DFT results

As measured, RbCl (Fm-3m) has a volume of 35.60 Å³/atom (diffraction). At the PBE level, B1 rubidium chloride shows a cell volume per atom of 37.5 Å^3/atom. Measurements on ScFeGe (P-62m) find an ordered moment of 0.53 μB (for Fe, at 4 K, by neutron diffraction, on a single crystal). According to MS2, ScFeGe in P-62m has an electronic density of states near the Fermi level (within about 0.2 eV) of 0.642 states/eV per atom, a spin polarization ratio near the Fermi energy of -24.78 % and a maximum atom-resolved spin moment of 2.322 Bohr magnetons. At the LDA level, Cs2Cu2Cl3Br3 in Cm (uniaxial ε_[010] = +1.6%, ε_⊥ = 0) shows a maximum atom-resolved spin moment of 0.000 Bohr magnetons. According to HSE06, SrHgBr3 in R3c has a calculated band gap E_g of 0.00 eV.